We ran rVV10 on O6 Pb2 Sn1 Ti1 (P4mm) (+2% [110] uniaxial strain) (remark: doubtful) and found that its uniaxial stress σ (positive in tension) is 2.233 GPa.
We ran HSE06@PBE on a sheet of ordered W0.25Mo0.75S2 (+4.5% uniaxial strain along the shortest lattice vector) and found that its electron affinity χ is 4.12 eV.
When K2BiAsSnS6 (P3) (+3% biaxial strain in the (0001) plane) is calculated with HSE06@PBE, the calculated band-gap energy is 1.66 eV.
When Cu1 K1 N2 Ti1 (P-4m2) (-0.5% biaxial strain parallel to (001)) is calculated with DFT (PBEsol) (remark: without LO-TO splitting), the highest Γ-point phonon frequency is 548 cm^-1.
In experiments on Nb (Im-3m), the volume is 17.98 Å³/atom (diffraction). When bcc columbium is calculated with optB86b-vdW, the mean atomic volume is 18.0 A^3/atom.
When ordered Mg0.5Zn0.5O (P-4m2) (under biaxial strain of -3% in the (001) plane, other dimensions fixed) is calculated with DFT-LDA, the lowest ω_opt(Γ) (< 0 if imaginary) is 168.2 cm^-1, the average high-frequency dielectric constant is 3.630, the orientationally averaged refractive index in the long-wavelength limit is 1.905 and the birefringence (ne − no) is -0.029.
In experiments on unstrained Sr3Ti2O7 (layered perovskite, I4/mmm), the band gap is 3.2 eV. We ran optB88-vdW on Ruddlesden–Popper Sr3Ti2O7 (I4/mmm) (-2.4% uniaxial strain along [110]) and found that its calculated band-gap energy is 1.95 eV.
We ran DFT (PBEsol) on a sheet of ordered WS1.5Se0.5 (remark: doubtful) and found that its electron affinity χ is 3.94 eV.
When Ge1 O4 Te1 (Cmmm) (pressure: 10 GPa) is calculated with DFT (PBEsol), the mean atomic volume is 11.3 A^3/atom.
We ran PBE+U on Cr1 F4 Li2 O1 (Cmcm) and found that its magnetic moment is 0.25 μ_B/atom.
When Na2La2SbCl5 (I4/mmm) (at 4 GPa) is calculated with SevenNet-l3i5+D3(BJ) (machine-learned potential), the mean atomic volume is 29.4 A^3/atom.
We ran MACE-MPA-0 (machine-learned potential) on bcc gold and found that its E − E_fcc is 24.37 meV atom⁻¹.
Experiment gives HgI (tetragonal, I4/mmm) at ambient pressure a density of 7.7 g/cm³. Experiment gives HgI (HgCl type, I4/mmm) at ambient pressure a = 4.93, c = 11.63 Å. We ran r²SCAN+D3(BJ) on moschelite (dimercury diiodide) (I4/mmm) (pressure: 3 GPa) and found that its a is 4.651 Å, its c lattice constant is 11.70 Å, its density ρ is 8.593 g/cm^3, its ⟨dNN⟩ is 2.702 Å, its shortest center-to-vertex distance in the Hg coordination polyhedron is 2.613 Å and its longest Hg–neighbour distance in the first coordination sphere is 2.792 Å.
We ran RPBE on ordered In0.75Al0.25N (R3m) and found that its mean atomic volume is 15.2 A^3/atom.
We ran DFT (PBEsol) on Ge1 Ir1 Pd1 (P6_3/mmc) and found that its mean atomic volume is 14.3 A^3/atom.
We ran rev-vdW-DF2 on Mo1 S2 Se2 Sn1 (P3m1) and found that its ΔHf is -0.41 eV atom⁻¹.